Within HSE06@PBE, W2S3Te [P3m1] is found to have a calculated band gap of 1.0 eV.
Within MACE-MPA-0 (machine-learned potential), ZnZrF6 [Fm-3m] is found to have a longitudinal speed of sound in a polycrystal of 5.981 km/s, a transverse speed of sound in a polycrystal of 2.990 km/s and an elastic Debye temperature of 387.2 K.
Within MACE-MPA-0 (machine-learned potential), monoclinic VNb2TaO8 [P2/m] (under uniaxial strain of +1% in the [100] direction) is found to have an energy relative to the unstrained cell of 0.373 meV/atom and a uniaxial stress, positive in tension of 1.000 GPa.
Within HSE06@PBE, Al2SeS [P-6m2] (+0.8% biaxial strain in the (0001) plane) is found to have a calculated band gap of 1.9 eV.
ReO3-type tungsten trioxide was studied in PET-OMat-S (machine-learned potential), where its volume equals 14 Å³/atom. Experimentally, WO3 (P21/c) has a volume of 13.24 Å³/atom (diffraction).
Within PET-OMAD-S (machine-learned potential), cubic Na3AsSe4 [I-43m] is found to have a lowest optical phonon at the zone centre (negative if imaginary) of 60.56 cm⁻¹.
rhombohedral Ba2BiTaO6 ((0001) in-plane biaxial strain of -3%) was studied in DFT-PBE, where its strain normal to the (0001) plane equals 3.643 %.
Within DFT-r2SCAN, monoclinic CoPt2NiSi4 [Pm] is found to have a density of states within about 0.2 eV of the Fermi level of 0.280 states/eV per atom.
Within DFT-PBEsol, TiBiFe2O6 [R3] (-1% biaxial strain in the (0001) plane) is found to have a density of states within about 0.2 eV of the Fermi level of 0.776 states/eV per atom, a spin polarisation near the Fermi level of 14.82 %, a largest spin moment on one atom of 3.532 μB, an energy relative to the unstrained cell of 1.832 meV/atom and a mean in-plane stress, positive in tension of -2.514 GPa.
Within DFT-PBE, tetragonal Li2PbNAs [P4/mmm] ((001) in-plane biaxial strain of +1%) is found to have a volume of 17 Å³/atom.
Sc2InGaAl2N6 [P1] was studied in SCAN (remark: doubtful: it includes the strain energy of another functional's geometry), where its energy of formation equals -1.1 eV/atom.
ScGaAl2O6 [Pm] was studied in SevenNet-0 (machine-learned potential), where its lowest optical phonon at the zone centre (negative if imaginary) equals -46.85 cm⁻¹.